Computed values

Task: estimate the PBEsol result for Cd3F2Br2Cl2 [Fmmm] (+2% uniaxial strain along [010]) (remark: without LO-TO splitting).
Answer: ω_max(Γ) 484 cm⁻¹

Q: What does PET-OMAD-S (machine-learned potential) give for TaZrC2 [No. 123] (remark: without LO-TO splitting)?
A: The ω_max(Γ) is 636 cm⁻¹.

Task: estimate the PBEsol result for GaLiF4 [No. 215] (remark: without LO-TO splitting).
Answer: ω_max(Γ) 620 cm⁻¹

Q: What does PET-MAD-S 1.6 (machine-learned potential) give for B1 HfC (-2% uniaxial strain parallel to [001]) (remark: without LO-TO splitting)?
A: The ω_max(Γ) is 477 cm⁻¹.

Task: estimate the PET-MAD-S 1.6 (machine-learned potential) result for LiLaPbP2 [Pmmm] (remark: without LO-TO splitting).
Answer: ω_max(Γ) 332 cm⁻¹

As measured, unstrained BN (hexagonal, AA' stacking, P63/mmc) has a highest zone-centre phonon of 1366 cm⁻¹ (Raman spectroscopy).
Q: What does GFN1-xTB (tight binding) give for BN [No. 187] (+3% uniaxial strain parallel to [11-20]) (remark: without LO-TO splitting)?
A: The ω_max(Γ) is 1219 cm⁻¹.

In experiments on unstrained NbP (I41md), the highest zone-centre phonon is 391 cm⁻¹ (single crystal, Raman at room temperature).
Task: estimate the revPBE result for NbP [No. 109] ((001) plane strained biaxially by -3%) (remark: without LO-TO splitting).
Answer: ω_max(Γ) 393 cm⁻¹

Q: What does PW91 give for cubic Mg2Ge (remark: without LO-TO splitting)?
A: The ω_max(Γ) is 249 cm⁻¹.

Measurements on Si0.5Ge0.5 (diamond-type random alloy, Fd-3m) find a highest zone-centre phonon of 490 cm⁻¹ (film, 300 K, Raman scattering).
Task: estimate the PBEsol+D3(BJ) result for zinc-blende SiGe [No. 216] (at 2 GPa) (remark: without LO-TO splitting).
Answer: ω_max(Γ) 425 cm⁻¹

Task: estimate the PBE result for SnSiO4 [No. 65] (-4.5% (100) biaxial strain, out-of-plane dimension fixed) (remark: without LO-TO splitting).
Answer: ω_max(Γ) 918 cm⁻¹

Q: What does PBEsol give for VPbSe3 [No. 221] (remark: not the ground state; without LO-TO splitting)?
A: The ω_max(Γ) is 239 cm⁻¹.

Q: What does MACE-MPA-0 (machine-learned potential) give for Mn2Cu2AsSb [No. 99] (remark: not the ground state; without LO-TO splitting)?
A: The ω_max(Γ) is 185 cm⁻¹.

Q: What does MACE-MPA-0 (machine-learned potential) give for Ti2GeO6 [No. 5] (remark: without LO-TO splitting)?
A: The ω_max(Γ) is 882 cm⁻¹.

Q: What does PET-OMAD-S (machine-learned potential) give for AlGa3As4 [P-43m] (on the lattice of AlIn3As4) (remark: without LO-TO splitting)?
A: The ω_max(Γ) is 281 cm⁻¹.

Measurements on unstrained Ge3N4 (Fd-3m) find a highest zone-centre phonon of 854 cm⁻¹ (polycrystal, Raman).
Task: estimate the PBEsol result for phenacite-type Ge3N4 ((0001) plane strained biaxially by +3%) (remark: without LO-TO splitting).
Answer: ω_max(Γ) 837 cm⁻¹

Task: estimate the MACE-MPA-0 (machine-learned potential) result for TiZr2HfSe8 [No. 25] (remark: without LO-TO splitting).
Answer: ω_max(Γ) 197 cm⁻¹